First-principles data

Bi2GeSe4 (space group R-3m); r²SCAN, of the electrons alone, at long wavelengths; refractive index anisotropy (Δn): 0.935; index of refraction (n): 4.377
CsInSe2 (space group I-42d); r²SCAN+rVV10; E_f: -1.10 eV atom⁻¹
alpha-PdCl₂, temperature: 600, doping: 21; r²SCAN; inertial (conductivity) effective mass at 10²¹ electrons/cm³ and 600 K: 1.22 m₀; n-type Fermi surface complexity factor Nv*K* (10²¹ cm⁻³, 600 K): 3.6; n-type PF_max (best axis, 600 K, τ = 10 fs): 116.4 μW/(cm K²); m*_cond (p = 10²¹ cm⁻³, T = 600 K): 3.65 m₀; Fermi surface complexity factor at a hole concentration of 10²¹ cm⁻³ and 600 K: 2.1; best-axis power factor S²σ at optimal hole doping at 600 K for a relaxation time of 10 fs: 61.1 μW/(cm K²)
monoclinic Cu₂GeS₃; r²SCAN+rVV10; theoretical minimum direct energy gap: 0.46 eV; vs observed: band gap 1.59 eV (exciton photoluminescence)
AlScSe₂Br₂ (space group P-3m1); r²SCAN+D4; E_f: -1.52 eV atom⁻¹
PtThGe (space group P6₃mc); r²SCAN; volume: 21.9 Å3/atom
FeCaO₃ (space group R-3c); r²SCAN+U; theoretical density: 4.46 g/cm^3; E_compound − E_competing phases: 9 meV/atom; N(EF): 0.11 per eV per atom
HgRuBaGe (space group P4/nmm); r²SCAN; r2SCAN resistivity of a square wire of width 8 nm at 300 K: 79.2 micro-ohm cm
NiLiNaH₄ (space group Pmmm); PBEsol; ρel-ph (T = 300 K, lowest-resistivity direction): 4.37 micro-ohm cm; ratio of the largest to the smallest principal resistivity: 9.16; phonon-limited electrical resistivity at 77 K from the Ziman formula: 0.87 micro-ohm cm; phonon-limited TCR at 300 K: 0.50 % per K; Drude relaxation time at 300 K: 75.2 fs; PBEsol plasma energy: 2.51 eV
SnThS (space group P4/nmm); r²SCAN; net magnetic moment μ: 0.00 Bohr magnetons per atom
RaMo3Te3 (space group P63/m); r²SCAN+rVV10; volume: 26.9 Å3/atom
MgLiSCl (space group P4/nmm); LDA; TD-DFT optical penetration depth δp at λ = 30.4 nm: 547.8 nm; TD-DFT optical penetration depth δp at λ = 58.4 nm: 16.1 nm; TD-DFT reflectivity R at λ = 30.4 nm: 0.18 %; TD-DFT reflectivity R at λ = 58.4 nm: 7.8 %; attenuation length at λ = 30.4 nm normalized to its value at λ = 58.4 nm: 34.0